Simulation summary

Ti2O3S in C2 was studied in PBEsol, of the electrons alone, at long wavelengths, where its refractive index n equals 2.901 and its birefringence equals 0.788.
Within r²SCAN, for the best-conducting or the mean polarisation, LiIn3 in P63/mmc is found to have a lowest plasmon energy for the most conductive or the average polarisation of 11.32 eV.
Within DFT (r2SCAN), dipotassium tritelluride (K2Te3) in Pnma is found to have a mass density of 4.00 g/cm^3, an E_hull (compound itself excluded from the hull) of -30 meV per atom and an atomisation energy per atom of 2.57 eV per atom.
Within the Bethe-Salpeter equation (on r²SCAN's bands), BaSbO2Cl in Cmcm is found to have a BSE-calculated electron–hole binding energy of the lowest-lying spin-singlet exciton of 0.788 eV and an exciton singlet–triplet splitting of 387.6 meV.
ZrRu2Si2 (zirconium ruthenium silicide) in I4/mmm was studied in PBEsol with the coupling to phonons, where its Sommerfeld coefficient equals 6.16 mJ/(mol K²).
Within isotropic Eliashberg theory in PBEsol, the Y-Mg-Tl compound YMgTl2 in Fm-3m is found to have a Tc (isotropic Migdal–Eliashberg) of 2.7 K.
Within HSE06+D3, mercury(II) sulfate (HgSO4) in P-42c is found to have a calculated band-gap energy of 3.67 eV. Measurements on HgSO4 (Pmn21) find a band gap of 4.13 eV (298 K, UV-Vis-NIR transmittance).
Within r²SCAN+D4 with independent particles and r²SCAN+D4's gap, where absorption reaches 1 per μm, antimony sulphoiodide (SbSI) in P3m1 (gap: own, wavelength: 589, thickness: 500) is found to have a threshold energy hν for an absorption coefficient of 1 per micron of 1.75 eV.
Within DFT (r2SCAN), GaTeCl in Pnnm is found to have a r2SCAN electronic dielectric constant of 5.28.
Within hybrid DFT (HSE06), ordered Na0.5Li0.5H in R-3m is found to have a calculated band-gap energy of 5.14 eV.
Within DFT (r2SCAN), Cs4Cu3Cd5Sb15 in R3 is found to have an electronic contribution to the dielectric constant of 15.04.
Within DFT (r2SCAN), CaCuAs (calcium copper arsenide) in P63/mmc is found to have a bulk elastic modulus of 71 GPa.
half-Heusler MgPdSb was studied in DFT (r2SCAN), where its principal plasma energy ratio ħω_p,mid/ħω_p,max equals 1 and its color coordinate difference a* − b* equals 68.
Within DFT (r2SCAN), Li2PtSi (lithium platinum silicide) in P42/mmc is found to have a principal plasma energy ratio ħω_p,mid/ħω_p,max of 0.81, an average interband ε2 from 800 to 2500 nm of 21.6, an average C_abs/V of a small sphere in water (λ = 700–1350 nm) of 6.7 μm² per μm³ and an average C_abs/V of a small sphere in water (λ = 400–700 nm) of 19.1 μm² per μm³.
Within r²SCAN, of the electrons alone, at long wavelengths, fergusonite yttrium orthoniobate is found to have a refractive index n of 2.113 and a birefringence of 0.113.
Within r²SCAN with the coupling to phonons, CaPdH2 (calcium palladium hydride) in P4/mmm is found to have a γ (r2SCAN) of 3.23 mJ/(mol K²).
A (1 1 1)-oriented surface of UTc3C (uranium technetium carbide) in Pm-3m was studied in DFT-PBEsol, where its E_surf equals 2.79 J/m^2.
Within r²SCAN+rVV10, YCCl in P21/c is found to have a ΔHf of -1.50 eV per atom.
Within r²SCAN+rVV10, CaMg2Sb2 (calcium magnesium antimonide) in P-3m1 is found to have a largest principal effective mass of holes of 0.75 m_0, a splitting between the top two valence bands at the VBM of 0.16 eV, a smallest vertical gap to the next band up among states near the conduction band edge of 1.10 eV, a minimum VB1–VB2 splitting over states near the VBM of 0.09 eV, an average effective mass of the heavier carrier of 0.33 m_0 and a contrast in directionality between electrons and holes of 26.6.
the Ba-Sn compound Ba2Sn in Pnma was studied in DFT (r2SCAN), where its net spin moment equals 0.00 μ_B/atom.
Tl2Ge2Te3 in C2 was studied in r²SCAN+rVV10, where its lowest optical phonon frequency at Γ equals 23 1/cm and its highest Γ-point phonon frequency including LO–TO splitting equals 176 1/cm.
ilmenite cadmium metastannate in R-3 (carriers: holes) was studied in hybrid DFT (HSE06), where its HSE06 hole effective mass along the lightest direction equals 2.13 m_0, its mh* in the heaviest direction (HSE06) equals 6.37 m_0, its density of states effective mass of holes calculated with the HSE06 hybrid functional equals 16.41 m_0, its assured HSE06 hole DOS effective mass equals 11.03 m_0, its p-type Fermi surface complexity factor calculated with the HSE06 hybrid functional equals 8.9 and its assured Nv*K* for holes (HSE06) equals 5.
Within DFT (LDA), NiTi3S6 (nickel titanium sulfide) in R-3 is found to have an inverse absorption coefficient α⁻¹ at 30.4 nm from time-dependent density functional theory of 15.5 nm, an inverse absorption coefficient α⁻¹ at 58.4 nm from time-dependent density functional theory of 11.2 nm, a R(30.4 nm) from TDDFT of 0.80 %, a R(58.4 nm) from TDDFT of 21.4 % and a ratio of the absorption depth at 30.4 nm to that at 58.4 nm of 1.4.
Within r²SCAN+rVV10, InMoO4 (indium molybdenum oxide) in C2/m is found to have a static dielectric constant ε0 of 65.7.